Computed values

orthorhombic SrCaAuN (110) (space group Cmcm, #63), 10.8 Å thick film by HSE06 => ionization potential 2.63 eV
orthorhombic SrSbO2Cl (100) (space group Cmcm, #63), 11.3 Å thick film by LDA => electron affinity (EA) 4.47 eV
Na4CoO4 (space group P-1), N substituting for O (site 4 of 4), 1 in 16 by r2SCAN (remark: not the ground state; doubtful: two programs disagree under PBEsol) => total magnetization of the cell 19 Bohr magnetons
rhombohedral GaAl4AsSb4 (11-20) (space group R3m, #160), 6.4 Å thick film by HISS (remark: doubtful: it includes the strain energy of another functional's geometry) => E_surf 0.70 J/m²
orthorhombic Zr6Co6Li2Ni (space group Immm, #71) by PET-OMat-S (machine-learned potential) => shear modulus (VRH average) 26.36 GPa, Hill-averaged Young's modulus 73.61 GPa, Γ-point frequency of the computational cell's topmost phonon branch 509.8 cm⁻¹, ΔH_mix relative to Zr2Co2Li (Immm) and Zr2Co2Ni (Immm) -0.470 meV/atom, Voigt-Reuss-Hill Poisson ratio ν_VRH 0.396, longitudinal sound velocity vl (polycrystalline) 4.696 km/s
wurtzite-derived CdGeN2 (010), 6.9 Å thick film by HSEsol+SOC => calculated electronic band gap 2.13 eV
monoclinic Ga2AlB2As5 (space group Cm, #8), Te at the B position (site 1 of 2), sublattice concentration 1/12 by LDA => calculated largest gap near EF 0.206 eV, calculated occupied-unoccupied gap 0.000 eV
černýite (Cu2CdSnS4), Na at the Sn position, sublattice concentration 1/4 by r2SCAN => unit-cell edge length a 5.551 Å, cell length c 11.08 Å, mean dopant–neighbour distance over the 4 closest atoms 2.610 Å, relative change in mean atomic volume 0.639 %
monoclinic La6C2N (010) (space group C2/m, #12), 7.3 Å thick film by r2SCAN => DOS near EF (about ±0.2 eV) 0.845 states/eV per atom
trigonal Ge6SSe4Te (space group P3m1, #156) by HSE06 => unit-cell edge length a 3.942 Å, cell length c 20.85 Å
trigonal KMgSbCl6 (11-20) (space group P312, #149), 6.7 Å thick film by PET-OMAD-S+D3(BJ) (machine-learned potential) => E_surf 0.28 J/m²
tetragonal Cs2PbCl2At2 (100) (space group I4/mmm, #139), 11.3 Å thick film by r2SCAN => ionization potential 5.41 eV
tetragonal Ru6IrAg (space group P4/mmm, #123), neutral Ir-on-Ag antisite defect, 32-atom supercell by PBEsol => DOS near EF (about ±0.4 eV) 1.101 states/eV per atom
hexagonal Hf4InGaN2 (space group P-6m2, #187), B at the N position, sublattice concentration 1/8 by HSE06 => DOS near EF (about ±0.4 eV) 0.270 states/eV per atom
AlB5P5As (space group Pm) by r2SCAN => unit-cell edge length a 5.835 Å, length of lattice vector b 3.320 Å, cell length c 8.259 Å
Sc5SiSe4 (space group I4/m), (100) surface, 12.8 Å film by HSE06 => calculated electronic band gap 0.00 eV
tetragonal Y2ScGa2 (space group P4/mbm, #127) by HSE06 => DOS near EF (about ±0.4 eV) 0.662 states/eV per atom
hexagonal Cs2Ni3S4 (space group P6_3/mmc, #194), Li at the Ni position, sublattice concentration 1/12 by HSE06 => calculated largest gap near EF 1.802 eV, calculated occupied-unoccupied gap 0.000 eV
monoclinic W4MoS6Te4 (space group Cm, #8), two-dimensional (2D) nanosheet, 2-layer by r2SCAN+D3(BJ)-ATM => calculated electronic band gap 0.87 eV
scheelite-type YVO4 (space group I41/a), In substituting for V, 1 in 4 by r2SCAN => substitution energy E_sub 7.88 eV
tetragonal Y2TeSe (110) (space group P4mm, #99), 14.5 Å thick film by PBEsol => calculated electronic band gap 0.00 eV
triclinic Sr3NiAg (space group P-1, #2), neutral B in an interstitial position, 30-atom supercell, elemental reference states by HSE06 (remark: doubtful: it includes the strain energy of another functional's geometry) => formation energy -0.21 eV
Cu2CdGeSe4 (space group Pc), Al substituting for Cd, 1 in 4 by r2SCAN => calculated largest gap near EF 0.699 eV, calculated occupied-unoccupied gap 0.000 eV [experiment: undoped Cu2CdGeSe4 (stannite, I-42m): band gap 1.29 eV (300 K, indirect)]
monoclinic SrSnS2 (100) (space group P2_1/m, #11), 8.4 Å thick film by r2SCAN+D3(BJ)-ATM => electron affinity (EA) 2.94 eV
tetragonal LaScZn2 (110) (space group P4/mmm, #123), 7.3 Å thick film by PET-OMAD-S (machine-learned potential) => E_surf 0.93 J/m²
tetragonal LaMn2GeSi (space group I4mm, #107) by r2SCAN => magnetization M 1.54 μB/atom
monoclinic TaNb2Al9 (100) (space group C2/m, #12), 4.3 Å thick film by PET-OMat-S (machine-learned potential) => E_surf 2.02 J/m²
hexagonal GeSi5 (space group P6_3mc, #186), neutral Si-on-Ge antisite defect, 48-atom supercell by GFN1-xTB (tight binding) => calculated largest gap near EF 0.281 eV, calculated occupied-unoccupied gap 0.281 eV
hexagonal Nb3AsTe3 (space group P6_3/m, #176), Se at the Te position, sublattice concentration 1/18 by PBEsol => substitution energy E_sub -0.65 eV
monoclinic CdZnSSe (space group Pm, #6), neutral Zn self-interstitial, 32-atom supercell by DD-RSH-CAM (remark: doubtful) => calculated largest gap near EF 0.883 eV [experiment: Cd0.5Zn0.5S0.5Se0.5 (wurtzite, P63mc): band gap 2.43 eV (film, 300 K, optical transmission)]
orthorhombic RhPd5 (010) (space group Cmmm, #65), 11.6 Å thick film by r2SCAN+D3(BJ)-ATM => DOS near EF (about ±0.2 eV) 1.906 states/eV per atom
Mo4Rh5Zn (space group P4/mmm), (110) surface, 7.7 Å film by HSEsol => work function 4.62 eV